Task: estimate the PBEsol result for the (001) face of Ba2TiO4 (barium titanium oxide) (I4/mmm, no. 139) (film 13.5 angstroms in thickness).
Answer: computed band gap Eg 1.82 eV

Q: What does PBE give for beta-FeB (Pnma) (remark: doubtful: it includes the strain energy of another functional's geometry)?
A: The ΔEf is -0.32 eV atom⁻¹.
In experiments on it, the formation enthalpy is -71.13 kJ/mol (298 K).

Q: What does PBEsol give for the (11-20) face of Mg4AlSb (magnesium aluminum antimonide) (R-3m, no. 166) (film 7.0 angstroms in thickness)?
A: The average nearest-neighbor distance is 2.783 angstrom, the slab thickness between the outermost nuclei is 5.062 angstrom and the minimum interatomic distance is 2.695 angstrom.

Task: estimate the r2SCAN result for NbWS2Te2 (P3m1) (remark: doubtful: it includes the strain energy of another functional's geometry).
Answer: ΔEf -0.63 eV atom⁻¹

Q: What does r2SCAN+rVV10 give for a two-dimensional (2D) nanosheet of 3R-WS2 (1L)?
A: The computed band gap Eg is 1.97 eV.
Measurements on WS2 (R3m) find an optical gap of 2.12 eV (nanostructure, 1 layer, 12 K, reflection contrast).

Q: What does r2SCAN give for an Al-for-Sn substitution (12-fold site) in Remeika phase La3Co4Sn13 (1 of 26 replaced)?
A: The substitution energy E_sub is 0.30 eV.

Q: What does r2SCAN give for a (110) thin film of ThSiO4 (thickness: approx. 13 Å)?
A: The EA is 2.49 eV.

Task: estimate the Tersoff (force field) result for the (11-20) face of SiC (R3m, no. 160) (film 4.6 angstroms in thickness).
Answer: specific surface energy 2.34 J/m²
When SiC (phase not stated) is measured, the mean surface energy is 2.8 J/m² (ceramic).

Q: What does r2SCAN+rVV10 give for a neutral Te vacancy defect (site 2 of 4) in ordered W0.25Mo0.75Te2 (Pmm2, no. 25) (24-atom supercell)?
A: The average outward movement of the atoms coordinating the defect site is -0.075 angstrom and the maximum atomic displacement in the host lattice is 0.091 angstrom.

Task: estimate the PBE result for a sheet of TiSnS4 (C2/m) (1 layer) (remark: doubtful).
Answer: E_vac − EF 6.29 eV

Q: What does PBEsol give for the Ir-Sn compound IrSn2 (Fm-3m, no. 225)?
A: The DOS near EF (about ±0.2 eV) is 0.432 states/eV per atom and the ⟨vF⟩ is 7.653 10⁵ m/s.

Q: What does LDA give for the (11-20) face of ordered Ga0.75Al0.25As (R3m, no. 160) (film 4.0 angstroms in thickness)?
A: The computed band gap Eg is 1.60 eV.
Experiment gives Ga0.75Al0.25As (alloy, F-43m) a band gap of 1.81 eV (film, 300 K, direct, reflectivity).

Q: What does PBEsol give for a (10-10) film of La (about 10 Å thick, with Y for the outermost La)?
A: The computed band gap Eg is 0.00 eV.

Task: estimate the SevenNet-0 (machine-learned potential) result for a neutral Zn vacancy in ilmenite-type ZnTiO3 (R-3) (40-atom cell, from the pure elements).
Answer: formation energy 4.64 eV

Q: What does PBEsol give for a neutral Y-on-Ga antisite defect (site 2 of 2) in GaY2N3 (gallium yttrium nitride) (P3m1, no. 156) (36-atom supercell, referenced to the pure elements)?
A: The formation energy is -3.71 eV.

Task: estimate the PBE+D3(BJ) result for a neutral Se vacancy defect (site 4 of 4) in MoReS2Se2 (P1, no. 1) (24-atom supercell) (remark: doubtful: the cells may differ in a second way, such as a distortion that only some of them made, so their differences needn't come from the stated change).
Answer: average outward movement of the atoms coordinating the defect site -0.074 angstrom and maximum atomic displacement in the host lattice 0.288 angstrom

Task: estimate the PBEsol result for Mg4Zn3O7 (magnesium zinc oxide) (C2/m, no. 12) (remark: doubtful: it includes the strain energy of another functional's geometry).
Answer: ΔEf -2.21 eV atom⁻¹

Task: estimate the HSE06 result for the (110) face of anatase TiO2 (I41/amd, no. 141) (film 8.0 angstroms in thickness).
Answer: computed band gap Eg 4.14 eV
Measurements on bulk TiO2 (anatase, I41/amd) find a band gap of 3.2 eV (bulk).

Task: estimate the r2SCAN result for a (001) thin film of MnTe2 (manganese telluride) (t ≈ 8 Å, outermost Mn atoms replaced with Ti).
Answer: largest local spin magnetic moment μ_spin 3.542 Bohr magnetons

Q: What does LDA give for a two-dimensional (2D) nanosheet of HfZrS3Se (Cm, no. 8) (number of layers: 2)?
A: The computed band gap Eg is 0.60 eV.

Q: What does PBE give for the (11-20) face of GaAlNP (P3m1, no. 156) (film 10.6 angstroms in thickness)?
A: The E_vac − E_VBM is 5.05 eV.

Q: What does optB88-vdW give for Zn3Sb2P4 (P-43m, no. 215)?
A: The cell volume per atom is 24.9 Å^3/atom.

Q: What does r2SCAN+rVV10 give for a two-dimensional (2D) nanosheet of InSbSTe2 (R3m, no. 160) (1L) (remark: doubtful)?
A: The EA is 5.28 eV.

Task: estimate the PBE result for a sheet of BP.
Answer: EA 4.31 eV